| formula | space group | case | method | remark | result | expt. |
|---|---|---|---|---|---|---|
| ordered In0.5Al0.5P0.5Sb0.5 | R3m | substitutional S impurity at the Sb site, 1 in 7 | r2SCAN | - | lattice constant a 4.233 Å; lattice constant c 20.96 Å; mean distance from the doped site to its 4 nearest neighbours 2.565 Å; change in volume per atom -1.333 % | - |
| WMoSeTe3 | P3m1 | Nb substituting for Mo, 1 in 4 | rev-vdW-DF2 | - | lattice constant a 3.503 Å; lattice constant c 13.66 Å; mean distance from the doped site to its 6 nearest neighbours 2.684 Å; change in volume per atom 0.341 % | - |
| La3Ag4Sn4 | C2/m | substitutional Y impurity at the La site (6-fold site), 1 in 9 | PBEsol | - | lattice constant a 8.663 Å; lattice constant b 15.54 Å; lattice constant c 4.704 Å; mean distance from the doped site to its 6 nearest neighbours 3.223 Å; change in volume per atom -0.847 % | - |
| MgGa3 | P63/mmc | - | r2SCAN | - | lattice constant a 5.900 Å; lattice constant c 4.746 Å | - |
| RbAlO2 | Fd-3m | - | PBEsol | - | lattice constant a 8.044 Å; density 3.687 g/cm³; mean distance to the nearest neighbour 2.140 Å; mean distance from Al to its 4 nearest neighbours 1.742 Å | a = 7.91 Å (diffraction) |
| SiPb | P63mc | - | PBE | - | lattice constant a 4.429 Å; lattice constant c 7.283 Å; density 6.314 g/cm³; mean distance to the nearest neighbour 2.715 Å; shortest distance between two atoms 2.715 Å | - |
| Hf2Zr2C3N | R-3m | - | r2SCAN | - | lattice constant a 3.287 Å; lattice constant c 32.22 Å | - |
| ordered Mg0.5Zn0.5WO4 | P2 | - | PBE | - | lattice constant a 4.738 Å; lattice constant b 5.781 Å; lattice constant c 4.982 Å | - |
| ordered Ga0.75Al0.25As | I222 | substitutional Zn impurity at the Al site, under +0.5% of biaxial strain in the (100) plane, 1 in 4 | PBEsol | - | lattice constant a 5.638 Å; lattice constant b 5.717 Å; lattice constant c 11.44 Å; mean distance from the doped site to its 4 nearest neighbours 2.433 Å; change in volume per atom -0.490 % | - |
| rutile MgF2 | - | - | PBE | - | lattice constant a 4.690 Å; lattice constant c 3.090 Å | a = 4.62 Å (tP6) |
| InN | F-43m | - | r2SCAN | - | lattice constant a 5.004 Å; density 6.828 g/cm³; mean distance to the nearest neighbour 2.167 Å; shortest distance between two atoms 2.167 Å | a = 4.98 Å (cubic, 300 K), density = 6.97 g/cm³ (cubic, X-ray) |
| MnFe6 | C2/m | - | PBE | doubtful | lattice constant a 10.95 Å; lattice constant b 2.470 Å; lattice constant c 6.089 Å; density 8.503 g/cm³; mean distance to the nearest neighbour 2.424 Å; β of the conventional cell 112.3 ° | - |
| LiGeTaO5 | C2/c | - | PBEsol | - | lattice constant a 7.609 Å; lattice constant b 8.122 Å; lattice constant c 7.505 Å | a = 7.589, b = 8.13, c = 7.509 Å (diffraction structure determination, on the paper's own axes) |
| Ni3Zn2Al | P4/mmm | - | PBE | - | lattice constant a 2.771 Å; lattice constant c 9.447 Å; density 7.644 g/cm³; mean distance to the nearest neighbour 2.498 Å; shortest distance between two atoms 2.476 Å | - |
| CdAl | R-3m | - | PBEsol | - | lattice constant a 2.956 Å; lattice constant c 14.93 Å; density 6.147 g/cm³; mean distance to the nearest neighbour 2.956 Å; shortest distance between two atoms 2.956 Å | - |
| CuAu-ordered GaP0.5As0.5 | - | - | PBEsol | - | lattice constant a 3.923 Å; lattice constant c 5.550 Å | - |